First-principles data

r²SCAN+rVV10 gives GaSCl (Pmn21, orthorhombic) (remark: without LO-TO splitting) a highest Γ-point phonon frequency of 422 cm^-1. DFT (r2SCAN) gives keatite (silicon(IV) oxide) (remark: without LO-TO splitting) a highest Γ-point phonon frequency of 1244 cm^-1. Measurements on SiO2 (P42/mnm) find a highest zone-centre phonon of 966.2 cm⁻¹ (Raman). DFT (r2SCAN) gives ordered Hf0.875Ti0.125O2 (P-1, triclinic) (remark: without LO-TO splitting) a highest Γ-point phonon frequency of 794 cm^-1. DFT (r2SCAN) predicts that BiAg5F8 (I-4, tetragonal) (remark: without LO-TO splitting) has a highest Γ-point phonon frequency of 387 cm^-1.